DFT results

compound; space group; theory; result; experimental value
BaCu2SnS4; P3121; HSE06; computed Eg^dir 1.61 eV; band gap 1.88 eV (UV-vis diffuse reflectance)
Li2SnGeS4; I-42m; HSE06; computed Eg^dir 2.46 eV; -
LuAl(BO3)2; R-3; HSE06; "computed Eg^dir 7.89 eV; computed Eg (with SOC) 7.76 eV; calculated density 5.58 g/cm3; energy relative to the most stable decomposition products 16 meV atom⁻¹"; -
Cu2ZnSiSe4; Pmn2_1; HSE06; "computed Eg^dir 1.68 eV; calculated density 5.17 g/cm3; energy relative to the most stable decomposition products -15 meV atom⁻¹"; smallest direct gap 2.35 eV (wurtz-stannite, 300 K), density 5.25 g/cm³ (orthorhombic wurtz-stannite, calculated from X-ray cell)
Na3Lu(PO4)2; C2/m; r2SCAN0; "computed Eg^dir 7.94 eV; calculated density 4.27 g/cm3; energy relative to the most stable decomposition products -7 meV atom⁻¹"; -
Bi2MnScO6; P-1; HSE06; computed Eg^dir 2.95 eV; -
pseudobrookite-type Al2TiO5; -; r2SCANh; "computed Eg^dir 4.70 eV; calculated density 3.75 g/cm3; energy relative to the most stable decomposition products 25 meV atom⁻¹"; density 3.68 g/cm³ (theoretical full density)
wurtzite-derived MgGeN2; -; HSE06; computed Eg^dir 4.18 eV; MgGeN2 (Pna21): band gap 4.28 eV (film, optical transmittance)
Ca2ZnSe2S; Cmc2_1; HSE06; "computed Eg^dir 3.15 eV; calculated density 3.77 g/cm3; energy relative to the most stable decomposition products 117 meV atom⁻¹"; -
Sc2GeTe4; R-3m; r2SCANh; "computed Eg^dir 1.61 eV; computed Eg (with SOC) 1.32 eV; calculated density 5.32 g/cm3; energy relative to the most stable decomposition products 85 meV atom⁻¹"; -
GdAlO3 perovskite; Pnma; HSE06; "computed Eg^dir 6.83 eV; computed Eg (with SOC) 6.63 eV"; optical gap 7.08 eV (host exciton energy)
SnGeO4; Cmmm; HSE06; "computed Eg^dir 3.06 eV; calculated density 6.66 g/cm3; energy relative to the most stable decomposition products 51 meV atom⁻¹"; -
YAgTe2; P-421m; HSE06; computed Eg^dir 1.49 eV; -
CaSc2Te4; P2/m; HSE06; computed Eg^dir 0.85 eV; -
ScInSe2; R-3m; HSE06; "computed Eg^dir 1.52 eV; computed Eg (with SOC) 0.51 eV"; -
Ba2HfO4; I4/mmm; HSE06; computed Eg^dir 5.06 eV; -